Relaxed structures from a DFT study of interstitial Co in Si2CN4 (Aea2)

They can include metastable forms and reference structures, such as a clean host or a free molecule. Learned potentials proposed many of the starting structures, and made any amorphous part.

A periodic cell (C12CoN48Si24, charge -1), relaxed in HSE06 with forces of up to 0.26 eV/Å left:
85
Lattice="10.9346 0 0 5.4673 -6.963 -7.2743 5.4673 6.963 -7.2743" pbc="T T T"
C 16.41 -0.017 -14.307
C 11.23 0.032 -14.164
Co 12.174 -1.182 -13.202
C 13.191 -0.038 -12.207
N 13.737 -1.218 -12.112
C 19.141 -0.012 -11.872
N 19.262 -1.205 -11.85
N 13.512 1.133 -11.838
N 18.999 1.179 -11.825
Si 13.163 -4.17 -9.685
Si 7.691 -4.114 -9.678
Si 10.436 -2.808 -9.672
Si 15.88 -2.79 -9.696
Si 11.485 2.82 -9.704
Si 16.947 2.85 -9.681
Si 14.205 4.122 -9.706
Si 8.76 4.171 -9.696
N 16.148 -1.133 -9.463
C 10.954 0.008 -9.464
C 16.361 0.046 -9.464
N 10.833 -1.185 -9.42
N 11.062 1.201 -9.442
N 16.574 1.226 -9.403
N 11.648 -3.794 -8.935
N 17.132 -3.692 -8.946
N 8.92 -3.154 -8.932
N 14.38 -3.204 -8.938
N 7.535 3.209 -8.941
N 13 3.153 -8.935
N 10.275 3.799 -8.95
N 15.731 3.827 -8.933
Si 6.021 -4.166 -7.284
Si 11.479 -4.162 -7.26
Si 14.221 -2.857 -7.26
Si 8.748 -2.808 -7.25
Si 7.689 2.844 -7.269
Si 13.167 2.782 -7.263
Si 10.45 4.12 -7.269
Si 15.841 4.267 -7.264
N 5.547 -5.744 -7.23
N 11.083 -5.788 -7.016
N 8.43 -1.153 -7.015
N 13.813 -1.231 -7.008
C 8.146 0.011 -7.045
C 13.665 -0.043 -7.046
N 13.509 1.146 -7.029
N 7.845 1.175 -7.03
N 10.808 5.755 -7.012
N 15.999 5.884 -6.887
N 7.531 -3.761 -6.515
N 12.999 -3.821 -6.507
N 10.274 -3.174 -6.513
N 15.739 -3.168 -6.518
N 11.663 3.158 -6.51
N 6.237 3.411 -6.478
N 8.978 3.672 -6.514
N 14.384 3.729 -6.503
Si 7.684 -4.233 -4.85
Si 4.971 -2.801 -4.852
Si 8.747 4.156 -4.864
Si 13.169 -4.154 -4.826
Si 10.411 -2.83 -4.833
N 5.598 1.232 -4.755
Si 11.481 2.818 -4.83
Si 6.024 2.868 -4.843
Si 14.213 4.139 -4.841
C 5.457 0.04 -4.7
N 10.76 -1.188 -4.576
N 5.305 -1.147 -4.613
C 10.928 -0.001 -4.601
N 11.092 1.188 -4.579
N 6.181 -3.752 -4.087
N 11.654 -3.771 -4.085
N 3.451 -3.165 -4.095
N 8.909 -3.222 -4.093
N 7.549 3.139 -4.084
N 13.002 3.167 -4.087
N 4.79 3.788 -4.067
N 10.265 3.804 -4.096
N 2.936 -1.158 -2.181
N 8.324 -1.219 -2.195
C 2.761 0.029 -2.183
C 8.18 -0.03 -2.191
N 2.595 1.216 -2.151
N 8.009 1.155 -2.15

A periodic cell (C12CoN48Si24, charge +2, net moment 3 μB), relaxed in DD-RSH-CAM with forces of up to 0.14 eV/Å left:
85
Lattice="10.9346 0 0 5.4673 -6.963 -7.2743 5.4673 6.963 -7.2743" pbc="T T T"
C 11.045 -0.033 -14.381
C 16.264 0.028 -14.36
N 13.694 -1.178 -12.259
C 13.595 0.008 -11.975
N 19.349 -1.12 -11.9
C 19.146 0.055 -11.913
N 18.947 1.229 -11.894
N 13.467 1.166 -11.818
Si 7.646 -4.123 -9.728
Si 13.134 -4.139 -9.668
Si 10.391 -2.813 -9.684
Si 15.862 -2.808 -9.688
Si 11.462 2.808 -9.678
Si 16.907 2.808 -9.709
Si 8.706 4.116 -9.68
Si 14.196 4.174 -9.682
N 16.237 -1.184 -9.481
C 10.906 0.002 -9.458
C 16.392 -0.002 -9.51
N 16.543 1.18 -9.504
N 10.682 -1.169 -9.438
N 11.131 1.174 -9.44
N 11.624 -3.756 -8.93
N 17.083 -3.789 -8.935
N 8.892 -3.268 -8.929
N 14.357 -3.167 -8.932
N 7.485 3.156 -8.923
N 12.964 3.227 -8.934
N 10.222 3.774 -8.941
N 15.706 3.771 -8.934
Si 5.96 -4.134 -7.261
Si 11.472 -4.125 -7.266
Si 8.711 -2.892 -7.264
Si 14.185 -2.762 -7.266
Si 7.638 2.678 -7.278
Si 13.157 2.87 -7.266
Si 15.918 4.115 -7.272
Si 10.394 4.156 -7.286
N 5.58 -5.821 -7.082
N 11.163 -5.816 -7.064
C 8.195 -0.09 -7.051
Co 7.943 5.634 -7.107
N 5.743 5.708 -7.088
N 10.326 5.863 -7.07
N 8.32 -1.269 -7.036
N 13.887 -1.115 -7.044
C 13.683 0.061 -7.043
N 8.073 1.099 -7.018
N 13.48 1.238 -6.999
N 7.485 -3.858 -6.504
N 12.958 -3.719 -6.51
N 10.209 -3.246 -6.499
N 15.684 -3.196 -6.498
N 6.157 3.111 -6.503
N 11.644 3.303 -6.511
N 8.832 3.759 -6.549
N 14.39 3.855 -6.523
Si 11.457 2.856 -4.858
Si 7.651 -4.121 -4.81
Si 13.12 -4.104 -4.844
Si 4.927 -2.801 -4.827
Si 10.391 -2.787 -4.848
Si 5.974 2.798 -4.814
Si 8.7 4.111 -4.829
Si 14.206 4.206 -4.843
N 10.716 -1.136 -4.68
C 10.91 0.04 -4.695
N 11.106 1.219 -4.67
N 5.289 -1.177 -4.596
C 5.465 0.001 -4.594
N 5.636 1.179 -4.535
N 6.141 -3.776 -4.077
N 11.622 -3.723 -4.082
N 8.888 -3.184 -4.08
N 3.403 -3.138 -4.074
N 7.485 3.205 -4.066
N 12.957 3.253 -4.102
N 4.764 3.786 -4.086
N 10.211 3.801 -4.096
N 2.504 1.132 -2.343
C 2.667 -0.021 -2.209
C 8.229 0.024 -2.188
N 8.031 1.198 -2.171
N 8.434 -1.151 -2.149
N 2.796 -1.211 -1.912

A periodic cell (C12CoN48Si24, charge +1, net moment 2 μB), relaxed in DD-RSH-CAM with forces of up to 0.13 eV/Å left:
85
Lattice="10.9346 0 0 5.4673 -6.963 -7.2743 5.4673 6.963 -7.2743" pbc="T T T"
C 16.421 -0.006 -14.366
C 10.905 0.025 -14.331
N 13.816 -1.203 -11.888
N 19.349 -1.185 -11.857
C 13.662 -0.021 -11.924
C 19.133 -0.013 -11.878
N 13.51 1.16 -11.925
N 18.916 1.16 -11.86
Si 13.143 -4.162 -9.672
Si 7.641 -4.142 -9.676
Si 10.401 -2.883 -9.676
Si 15.853 -2.791 -9.676
Si 11.467 2.718 -9.687
Si 16.897 2.843 -9.676
Si 8.726 4.137 -9.692
Si 14.138 4.116 -9.679
N 10.771 -1.254 -9.452
N 16.158 -1.143 -9.465
C 10.925 -0.075 -9.471
C 16.365 0.031 -9.465
N 11.078 1.108 -9.444
N 16.57 1.207 -9.422
N 11.624 -3.846 -8.916
N 17.085 -3.735 -8.916
N 8.899 -3.248 -8.913
N 14.354 -3.208 -8.91
N 12.962 3.111 -8.917
N 7.47 3.26 -8.925
N 10.252 3.727 -8.937
N 15.664 3.813 -8.929
Si 8.722 -2.811 -7.257
Si 7.657 2.832 -7.268
Si 15.845 4.172 -7.253
N 10.817 5.769 -7.25
Si 5.986 -4.127 -7.25
Si 11.452 -4.149 -7.231
Si 14.183 -2.823 -7.239
Si 13.133 2.787 -7.236
Si 10.407 4.104 -7.245
N 8.388 -1.163 -7.073
C 8.192 0.013 -7.093
N 7.993 1.189 -7.074
N 5.638 -5.764 -7.034
N 11.102 -5.799 -6.965
N 13.826 -1.194 -7.007
C 13.65 -0.015 -7.013
N 13.477 1.163 -6.966
N 16.168 5.813 -7.043
N 12.962 -3.788 -6.49
N 7.49 -3.747 -6.495
N 10.224 -3.198 -6.492
N 15.699 -3.172 -6.484
N 6.159 3.229 -6.506
N 11.626 3.181 -6.483
N 8.899 3.765 -6.499
N 14.349 3.761 -6.496
Si 5.993 2.813 -4.853
Si 7.669 -4.172 -4.843
Si 13.12 -4.166 -4.819
Si 4.944 -2.853 -4.811
Si 10.382 -2.814 -4.821
Si 11.447 2.806 -4.813
Si 8.714 4.131 -4.825
Si 14.187 4.135 -4.823
N 5.663 1.132 -4.716
N 10.69 -1.173 -4.575
C 5.501 -0.035 -4.624
C 10.891 0.002 -4.607
N 11.087 1.176 -4.588
N 5.359 -1.224 -4.417
N 6.157 -3.833 -4.074
N 11.617 -3.756 -4.069
N 3.424 -3.211 -4.077
N 8.876 -3.211 -4.067
N 7.492 3.165 -4.068
N 12.953 3.194 -4.068
N 4.752 3.702 -4.068
N 10.219 3.766 -4.068
N 8.043 -1.253 -2.207
Co 5.585 -1.224 -2.225
N 3.178 -1.134 -2.187
C 2.791 0.01 -2.207
C 8.091 -0.044 -2.225
N 2.468 1.15 -2.188
N 8.044 1.141 -2.202

A periodic cell (C12CoN48Si24, charge -1, net moment 2 μB), relaxed in DD-RSH-CAM:
85
Lattice="10.9346 0 0 5.4673 -6.963 -7.2743 5.4673 6.963 -7.2743" pbc="T T T"
C 16.405 -0.005 -14.34
C 11.104 0.097 -14.212
Co 12.212 -0.88 -13.085
C 13.437 0.088 -12.073
N 13.785 -1.169 -11.875
N 19.352 -1.172 -11.889
C 19.147 0.003 -11.916
N 18.939 1.176 -11.891
N 13.823 1.221 -11.652
Si 7.662 -4.129 -9.689
Si 13.152 -4.147 -9.688
Si 10.411 -2.826 -9.678
Si 15.871 -2.796 -9.694
Si 11.482 2.807 -9.684
Si 16.937 2.824 -9.683
Si 8.745 4.149 -9.685
Si 14.206 4.159 -9.693
N 10.737 -1.178 -9.482
N 16.165 -1.146 -9.489
C 10.936 -0.002 -9.468
C 16.396 0.021 -9.491
N 11.124 1.172 -9.411
N 16.648 1.184 -9.435
N 11.648 -3.755 -8.923
N 17.127 -3.686 -8.933
N 8.913 -3.223 -8.923
N 14.375 -3.201 -8.924
N 7.512 3.212 -8.923
N 12.977 3.21 -8.927
N 10.248 3.761 -8.929
N 15.704 3.758 -8.935
N 16.242 -5.745 -7.395
Si 5.955 -4.2 -7.29
Si 11.47 -4.147 -7.258
Si 14.21 -2.821 -7.255
Si 7.679 2.799 -7.259
Si 13.149 2.821 -7.263
Si 10.405 4.139 -7.258
Si 15.87 4.194 -7.273
Si 8.702 -2.875 -7.245
N 11.157 -5.797 -7.064
C 8.175 -0.04 -7.066
C 13.666 -0.002 -7.07
N 8.006 1.143 -7.065
N 8.345 -1.221 -7.031
N 13.846 -1.179 -7.044
N 13.482 1.176 -7.048
N 10.722 5.786 -7.038
N 16.177 5.807 -7.045
N 7.495 -3.865 -6.505
N 12.969 -3.755 -6.496
N 10.228 -3.222 -6.499
N 15.715 -3.18 -6.501
N 6.174 3.203 -6.505
N 11.644 3.207 -6.504
N 8.908 3.744 -6.497
N 14.378 3.749 -6.5
Si 7.732 -4.227 -4.809
Si 13.145 -4.139 -4.831
Si 4.972 -2.847 -4.835
Si 10.403 -2.808 -4.837
Si 6.01 2.801 -4.838
Si 11.468 2.832 -4.834
Si 14.213 4.146 -4.843
Si 8.725 4.197 -4.82
N 10.802 -1.17 -4.67
C 10.963 0.01 -4.66
N 5.323 -1.202 -4.584
C 5.486 -0.022 -4.629
N 5.644 1.161 -4.633
N 11.132 1.189 -4.62
N 6.184 -3.816 -4.08
N 11.642 -3.748 -4.075
N 3.453 -3.206 -4.076
N 8.888 -3.119 -4.096
N 7.513 3.179 -4.081
N 12.979 3.212 -4.085
N 4.782 3.756 -4.076
N 10.241 3.77 -4.083
N 2.948 -1.167 -2.193
C 2.728 0.007 -2.224
C 8.204 0.003 -2.188
N 2.514 1.178 -2.221
N 7.989 1.173 -2.208
N 8.39 -1.173 -2.141

A periodic cell (C12CoN48Si24, charge -1), relaxed in DD-RSH-CAM with forces of up to 0.12 eV/Å left:
85
Lattice="10.9346 0 0 5.4673 -6.963 -7.2743 5.4673 6.963 -7.2743" pbc="T T T"
C 16.416 -0.011 -14.326
C 11.267 0.013 -14.181
Co 12.179 -1.224 -13.206
C 13.17 -0.044 -12.205
N 13.757 -1.206 -12.128
N 19.3 -1.184 -11.873
C 19.142 -0.002 -11.896
N 13.493 1.129 -11.854
N 18.967 1.177 -11.86
Si 13.158 -4.162 -9.675
Si 7.685 -4.116 -9.671
Si 10.43 -2.807 -9.665
Si 15.882 -2.8 -9.681
Si 11.479 2.824 -9.691
Si 16.939 2.84 -9.672
Si 14.202 4.129 -9.698
Si 8.753 4.168 -9.682
N 16.15 -1.138 -9.485
C 10.952 0.01 -9.478
C 16.375 0.032 -9.488
N 11.097 1.191 -9.454
N 10.795 -1.173 -9.449
N 16.609 1.201 -9.435
N 11.653 -3.766 -8.916
N 17.135 -3.695 -8.925
N 8.924 -3.18 -8.915
N 14.385 -3.217 -8.92
N 7.516 3.227 -8.923
N 12.982 3.189 -8.917
N 10.255 3.773 -8.926
N 15.712 3.79 -8.917
Si 6.016 -4.178 -7.266
Si 14.223 -2.846 -7.251
Si 7.687 2.84 -7.259
Si 13.158 2.794 -7.255
Si 10.439 4.129 -7.255
Si 15.841 4.25 -7.258
N 5.57 -5.765 -7.223
Si 11.477 -4.154 -7.249
Si 8.741 -2.811 -7.24
C 8.164 0.013 -7.062
C 13.671 -0.029 -7.065
N 13.484 1.149 -7.052
N 11.126 -5.795 -7.038
N 13.854 -1.205 -7.033
N 8.447 -1.144 -7.041
N 7.87 1.172 -7.047
N 10.782 5.771 -7.039
N 16.04 5.864 -6.929
N 12.985 -3.781 -6.491
N 7.516 -3.742 -6.497
N 10.256 -3.195 -6.496
N 15.726 -3.195 -6.495
N 11.663 3.186 -6.493
N 6.239 3.4 -6.459
N 8.965 3.684 -6.5
N 14.385 3.722 -6.485
Si 7.677 -4.236 -4.839
Si 13.158 -4.145 -4.821
Si 4.964 -2.806 -4.836
Si 10.402 -2.83 -4.823
Si 11.476 2.819 -4.822
Si 6.022 2.856 -4.828
Si 14.21 4.146 -4.83
Si 8.744 4.17 -4.847
C 5.459 0.032 -4.697
N 5.63 1.214 -4.737
N 10.738 -1.178 -4.605
N 5.28 -1.144 -4.63
C 10.934 -0.003 -4.624
N 11.13 1.175 -4.607
N 11.654 -3.751 -4.066
N 6.184 -3.732 -4.066
N 3.45 -3.183 -4.075
N 8.908 -3.232 -4.078
N 7.534 3.173 -4.066
N 12.987 3.198 -4.071
N 4.784 3.776 -4.058
N 10.251 3.775 -4.073
N 2.951 -1.152 -2.191
N 8.369 -1.196 -2.213
C 2.755 0.026 -2.202
C 8.193 -0.018 -2.208
N 2.568 1.202 -2.184
N 7.993 1.156 -2.178

A periodic cell (C12CoN48Si24, charge -1, net moment 2 μB), relaxed in DD-RSH-CAM with forces of up to 0.16 eV/Å left:
85
Lattice="10.9346 0 0 5.4673 -6.963 -7.2743 5.4673 6.963 -7.2743" pbc="T T T"
C 16.414 0 -14.331
C 11.129 0.064 -14.21
Co 12.263 -1.062 -13.224
C 13.397 0.012 -12.153
N 13.791 -1.202 -11.856
N 19.333 -1.175 -11.896
C 19.151 0.004 -11.916
N 18.963 1.18 -11.882
N 13.684 1.17 -11.727
Si 13.157 -4.163 -9.675
Si 7.674 -4.121 -9.678
Si 10.423 -2.812 -9.665
Si 15.88 -2.812 -9.684
Si 11.473 2.821 -9.692
Si 16.936 2.815 -9.68
Si 14.199 4.135 -9.701
Si 8.742 4.159 -9.681
N 10.761 -1.17 -9.46
N 16.183 -1.161 -9.484
C 10.937 0.009 -9.471
C 16.401 0.008 -9.491
N 11.098 1.188 -9.436
N 16.641 1.175 -9.44
N 11.652 -3.758 -8.917
N 17.133 -3.703 -8.927
N 8.92 -3.2 -8.915
N 14.379 -3.209 -8.919
N 7.51 3.216 -8.923
N 12.968 3.203 -8.927
N 15.7 3.748 -8.939
N 10.246 3.774 -8.924
N 16.294 -5.729 -7.279
Si 5.976 -4.187 -7.274
Si 11.475 -4.143 -7.251
Si 14.218 -2.828 -7.252
Si 7.681 2.827 -7.256
Si 13.147 2.81 -7.267
Si 10.423 4.142 -7.251
Si 15.842 4.228 -7.285
Si 8.717 -2.842 -7.239
C 8.173 -0.007 -7.051
C 13.659 -0.012 -7.078
N 13.466 1.163 -7.063
N 16.049 5.849 -7.115
N 11.141 -5.788 -7.044
N 8.39 -1.18 -7.034
N 13.844 -1.188 -7.047
N 7.951 1.169 -7.027
N 10.756 5.786 -7.038
N 7.501 -3.806 -6.503
N 12.979 -3.764 -6.494
N 10.244 -3.197 -6.503
N 15.724 -3.167 -6.496
N 11.649 3.196 -6.496
N 6.201 3.313 -6.481
N 14.377 3.729 -6.495
N 8.92 3.755 -6.496
Si 7.71 -4.237 -4.829
Si 13.157 -4.139 -4.829
Si 4.968 -2.82 -4.833
Si 10.407 -2.826 -4.832
Si 6.015 2.831 -4.83
Si 11.484 2.817 -4.827
Si 14.214 4.146 -4.841
Si 8.741 4.178 -4.804
C 5.461 0.01 -4.657
N 5.621 1.193 -4.694
N 5.291 -1.167 -4.585
N 10.771 -1.182 -4.63
C 10.961 -0.006 -4.644
N 11.159 1.169 -4.625
N 6.186 -3.776 -4.08
N 11.65 -3.762 -4.073
N 3.452 -3.189 -4.072
N 8.902 -3.181 -4.093
N 7.525 3.157 -4.07
N 12.994 3.204 -4.078
N 10.255 3.749 -4.071
N 4.791 3.787 -4.067
N 2.926 -1.164 -2.167
N 8.374 -1.191 -2.208
C 2.739 0.016 -2.205
C 8.195 -0.015 -2.202
N 2.557 1.192 -2.203
N 7.984 1.157 -2.174

A periodic cell (C12CoN48Si24, net moment 1 μB), relaxed in HSE06 with forces of up to 0.17 eV/Å left:
85
Lattice="10.9346 0 0 5.4673 -6.963 -7.2743 5.4673 6.963 -7.2743" pbc="T T T"
C 16.4 -0.004 -14.292
C 11.108 0.061 -14.175
Co 12.225 -1.242 -13.212
C 13.338 -0.031 -12.191
N 13.661 -1.254 -12.015
N 19.317 -1.175 -11.881
C 19.157 0.014 -11.886
N 13.553 1.147 -11.868
N 18.996 1.201 -11.84
Si 13.154 -4.171 -9.677
Si 7.684 -4.12 -9.689
Si 10.429 -2.81 -9.68
Si 15.876 -2.8 -9.693
Si 11.474 2.816 -9.7
Si 16.953 2.826 -9.7
Si 14.201 4.128 -9.713
Si 8.752 4.17 -9.693
N 16.169 -1.153 -9.469
C 10.948 0.006 -9.453
C 16.385 0.024 -9.472
N 10.819 -1.186 -9.433
N 11.071 1.198 -9.419
N 16.603 1.202 -9.419
N 15.72 3.78 -8.951
N 11.639 -3.791 -8.937
N 17.119 -3.723 -8.941
N 8.912 -3.166 -8.941
N 14.373 -3.199 -8.939
N 7.529 3.199 -8.946
N 12.992 3.165 -8.949
N 10.268 3.802 -8.949
Si 11.478 -4.152 -7.26
Si 6.003 -4.117 -7.27
Si 8.745 -2.812 -7.265
Si 14.209 -2.819 -7.265
Si 7.688 2.822 -7.28
Si 13.155 2.806 -7.274
Si 10.436 4.139 -7.271
Si 15.849 4.177 -7.294
N 5.496 -5.71 -7.126
N 11.111 -5.783 -7.005
N 8.387 -1.174 -7.015
N 13.808 -1.196 -7.023
C 8.152 0 -7.037
C 13.667 -0.007 -7.045
N 7.902 1.174 -7.009
N 13.522 1.183 -7.014
N 10.752 5.773 -6.982
N 16.184 5.826 -7.023
N 7.527 -3.777 -6.528
N 12.995 -3.79 -6.514
N 10.26 -3.178 -6.518
N 15.73 -3.132 -6.516
N 11.655 3.183 -6.516
N 6.222 3.352 -6.485
N 8.946 3.707 -6.517
N 14.375 3.772 -6.516
Si 7.682 -4.201 -4.86
Si 13.159 -4.133 -4.837
Si 4.964 -2.801 -4.839
Si 10.407 -2.816 -4.843
Si 6.009 2.836 -4.839
Si 11.485 2.821 -4.842
Si 8.747 4.099 -4.848
Si 14.214 4.155 -4.841
C 5.463 0.019 -4.659
N 5.578 1.212 -4.717
N 5.338 -1.169 -4.563
N 10.758 -1.179 -4.586
C 10.934 0.007 -4.61
N 11.109 1.194 -4.585
N 6.172 -3.787 -4.098
N 11.642 -3.766 -4.094
N 3.442 -3.156 -4.093
N 8.894 -3.202 -4.107
N 7.535 3.125 -4.085
N 12.997 3.193 -4.093
N 4.794 3.794 -4.082
N 10.264 3.798 -4.095
N 8.375 -1.21 -2.154
C 2.741 0.021 -2.18
C 8.204 -0.023 -2.172
N 2.573 1.207 -2.166
N 2.905 -1.168 -2.141
N 8.024 1.161 -2.142

A periodic cell (C12CoN48Si24, charge -2, net moment 1 μB), relaxed in HSE06 with forces of up to 0.15 eV/Å left:
85
Lattice="10.9346 0 0 5.4673 -6.963 -7.2743 5.4673 6.963 -7.2743" pbc="T T T"
C 16.446 -0.045 -14.305
C 11.39 0.077 -14.342
C 13.442 0.063 -12.589
N 13.686 -1.201 -12.391
C 19.165 0.055 -11.86
N 19.309 -1.137 -11.838
N 13.492 1.097 -11.829
N 19.008 1.246 -11.82
Si 7.66 -4.274 -9.685
Si 13.154 -4.122 -9.702
Si 10.393 -2.844 -9.678
Si 15.883 -2.812 -9.705
Si 11.475 2.807 -9.692
Si 16.928 2.835 -9.685
Si 14.209 4.143 -9.707
Si 8.705 4.246 -9.606
N 16.218 -1.168 -9.457
C 16.363 0.021 -9.493
N 16.514 1.209 -9.469
N 10.747 -1.202 -9.414
C 10.939 -0.017 -9.437
N 11.115 1.17 -9.393
N 17.082 -3.776 -8.951
N 7.527 3.117 -8.959
N 10.261 3.783 -8.956
N 11.64 -3.787 -8.931
N 8.894 -3.261 -8.949
N 14.364 -3.159 -8.938
N 12.99 3.196 -8.937
N 15.72 3.811 -8.937
Si 5.946 -4.202 -7.27
Si 11.496 -4.175 -7.257
Si 8.711 -2.915 -7.28
Si 14.214 -2.79 -7.26
Si 7.664 2.737 -7.286
Si 13.197 2.871 -7.26
Si 10.414 4.093 -7.28
Si 15.95 4.255 -7.263
N 5.345 -5.756 -7.06
C 8.153 -0.097 -7.07
N 7.916 1.076 -7.063
Co 7.649 6.328 -7.06
N 11.234 -5.834 -7.024
N 8.384 -1.271 -7.03
N 13.826 -1.149 -7.04
C 13.712 0.045 -7.046
N 13.595 1.239 -7.006
N 10.739 5.743 -6.989
N 5.586 5.795 -7.04
N 7.483 -3.834 -6.531
N 12.987 -3.738 -6.494
N 10.234 -3.258 -6.517
N 15.718 -3.125 -6.499
N 6.163 3.151 -6.525
N 11.678 3.202 -6.515
N 8.964 3.565 -6.525
N 14.398 3.867 -6.517
Si 7.661 -4.263 -4.859
Si 10.381 -2.836 -4.852
Si 8.707 4.19 -4.926
Si 13.161 -4.08 -4.809
Si 4.949 -2.793 -4.814
Si 6.005 2.845 -4.844
Si 11.46 2.841 -4.843
Si 14.195 4.178 -4.828
N 10.731 -1.182 -4.661
C 10.902 0.009 -4.663
C 5.499 0.023 -4.569
N 5.662 1.21 -4.552
N 11.055 1.199 -4.641
N 5.355 -1.167 -4.542
N 6.151 -3.8 -4.088
N 11.628 -3.753 -4.083
N 8.876 -3.219 -4.104
N 3.408 -3.065 -4.05
N 7.51 3.233 -4.089
N 12.975 3.187 -4.091
N 4.778 3.8 -4.088
N 10.23 3.831 -4.115
N 2.537 1.065 -2.304
N 8.381 -1.175 -2.199
C 8.225 0.014 -2.228
N 8.055 1.201 -2.227
N 2.822 -1.222 -1.681
C 2.524 0.046 -1.532

A periodic cell (C12CoN48Si24, charge -3), relaxed in HSE06 with forces of up to 0.16 eV/Å left:
85
Lattice="10.9346 0 0 5.4673 -6.963 -7.2743 5.4673 6.963 -7.2743" pbc="T T T"
C 16.451 -0.054 -14.306
C 11.408 0.009 -14.32
C 13.47 0.1 -12.658
N 13.693 -1.177 -12.364
C 19.163 0.03 -11.863
N 13.505 1.12 -11.858
N 19.279 -1.166 -11.839
N 19.022 1.224 -11.812
Si 7.671 -4.283 -9.671
Si 13.157 -4.132 -9.714
Si 10.402 -2.844 -9.68
Si 15.884 -2.821 -9.701
Si 11.477 2.814 -9.702
Si 16.932 2.834 -9.681
Si 14.212 4.132 -9.711
Si 8.704 4.274 -9.599
C 10.95 -0.014 -9.457
C 16.357 0.017 -9.484
N 16.529 1.202 -9.461
N 10.778 -1.203 -9.428
N 16.193 -1.17 -9.444
N 11.104 1.175 -9.415
N 7.53 3.124 -8.96
N 10.264 3.776 -8.952
N 11.646 -3.794 -8.931
N 17.095 -3.763 -8.948
N 8.901 -3.234 -8.949
N 14.367 -3.184 -8.935
N 12.99 3.186 -8.935
N 15.718 3.802 -8.941
Si 5.971 -4.222 -7.265
Si 11.501 -4.185 -7.256
Si 8.732 -2.883 -7.28
Si 14.226 -2.826 -7.256
Si 7.656 2.77 -7.283
Si 13.183 2.837 -7.26
Si 10.416 4.086 -7.276
Si 15.915 4.289 -7.26
C 8.18 -0.059 -7.072
C 13.679 0.001 -7.058
N 7.889 1.102 -7.056
N 5.43 -5.756 -7.023
N 11.222 -5.839 -7.027
N 8.469 -1.221 -7.042
N 13.81 -1.191 -7.035
N 13.539 1.19 -7.036
N 10.79 5.727 -6.989
N 16.148 5.875 -7.042
Co 7.675 6.401 -7.05
N 7.493 -3.763 -6.528
N 12.998 -3.773 -6.489
N 10.253 -3.251 -6.518
N 15.729 -3.13 -6.5
N 6.162 3.19 -6.528
N 11.666 3.17 -6.514
N 8.966 3.572 -6.518
N 14.389 3.789 -6.504
Si 7.675 -4.249 -4.874
Si 6.013 2.86 -4.856
Si 8.703 4.231 -4.923
Si 13.174 -4.1 -4.797
Si 4.951 -2.793 -4.82
Si 10.391 -2.843 -4.849
Si 11.459 2.837 -4.834
Si 14.192 4.151 -4.834
C 10.906 0.003 -4.65
N 5.342 -1.156 -4.566
N 10.754 -1.19 -4.65
C 5.494 0.033 -4.592
N 5.666 1.22 -4.579
N 11.039 1.195 -4.63
N 6.164 -3.778 -4.089
N 11.635 -3.765 -4.084
N 8.888 -3.211 -4.105
N 7.516 3.234 -4.094
N 12.974 3.176 -4.081
N 4.779 3.793 -4.086
N 10.23 3.826 -4.111
N 3.415 -3.073 -4.049
N 2.557 1.07 -2.274
N 8.337 -1.191 -2.24
C 8.206 0 -2.245
N 8.047 1.189 -2.233
N 2.839 -1.213 -1.669
C 2.554 0.073 -1.448

A periodic cell (C12CoN48Si24, charge +1, net moment 2 μB), relaxed in HSE06 with forces of up to 0.16 eV/Å left:
85
Lattice="10.9346 0 0 5.4673 -6.963 -7.2743 5.4673 6.963 -7.2743" pbc="T T T"
C 10.993 -0.059 -14.32
C 16.339 0.016 -14.282
Co 11.052 -1.273 -11.922
N 13.416 -1.282 -11.892
N 19.657 -1.118 -11.874
C 13.548 -0.067 -11.908
C 19.206 0.013 -11.889
N 13.591 1.125 -11.88
N 18.819 1.14 -11.859
N 11.618 3.05 -11.36
Si 13.14 -4.183 -9.662
Si 7.658 -4.106 -9.71
Si 10.414 -2.871 -9.69
Si 15.841 -2.765 -9.688
N 10.868 -1.212 -9.722
Si 11.454 2.787 -9.659
Si 16.92 2.868 -9.69
Si 14.174 4.137 -9.67
Si 8.731 4.161 -9.705
C 10.961 -0.02 -9.503
C 16.359 0.055 -9.462
N 16.183 -1.132 -9.43
N 16.53 1.241 -9.45
N 11.068 1.154 -9.309
N 17.083 -3.737 -8.955
N 11.623 -3.795 -8.917
N 8.894 -3.164 -8.939
N 14.339 -3.17 -8.936
N 12.976 3.133 -8.932
N 7.501 3.217 -8.946
N 10.239 3.784 -8.942
N 15.711 3.84 -8.929
Si 5.996 -4.17 -7.303
Si 8.703 -2.827 -7.255
Si 14.193 -2.834 -7.251
Si 7.672 2.793 -7.29
Si 10.379 4.155 -7.262
N 5.658 -5.852 -7.202
Si 11.438 -4.143 -7.239
Si 13.121 2.798 -7.248
Si 15.885 4.103 -7.242
C 8.182 -0.022 -7.066
N 8.099 1.172 -7.088
N 11.029 -5.759 -6.974
N 8.268 -1.218 -7.003
N 13.891 -1.193 -6.961
C 13.677 -0.012 -6.981
N 10.704 5.791 -6.984
N 13.464 1.169 -6.95
N 5.414 5.711 -6.785
N 7.503 -3.842 -6.515
N 12.959 -3.787 -6.505
N 15.696 -3.28 -6.507
N 10.228 -3.142 -6.511
N 6.145 3.075 -6.523
N 11.607 3.201 -6.515
N 8.864 3.773 -6.515
N 14.349 3.783 -6.521
Si 14.21 4.149 -4.857
Si 7.688 -4.19 -4.832
Si 13.093 -4.146 -4.833
Si 4.943 -2.918 -4.835
Si 10.374 -2.758 -4.836
Si 5.999 2.688 -4.848
Si 11.423 2.884 -4.837
Si 8.651 4.108 -4.843
N 5.38 -1.308 -4.581
N 10.674 -1.11 -4.592
C 5.487 -0.115 -4.604
C 10.879 0.073 -4.584
N 5.593 1.08 -4.573
N 11.078 1.257 -4.524
N 11.605 -3.71 -4.086
N 3.425 -3.247 -4.088
N 8.874 -3.196 -4.077
N 7.508 3.056 -4.084
N 12.937 3.295 -4.091
N 4.789 3.703 -4.102
N 10.198 3.875 -4.101
C 2.736 0.031 -2.263
N 2.556 1.219 -2.25
N 2.915 -1.156 -2.236
N 8.281 -1.213 -2.14
C 8.165 -0.021 -2.125
N 8.047 1.171 -2.048
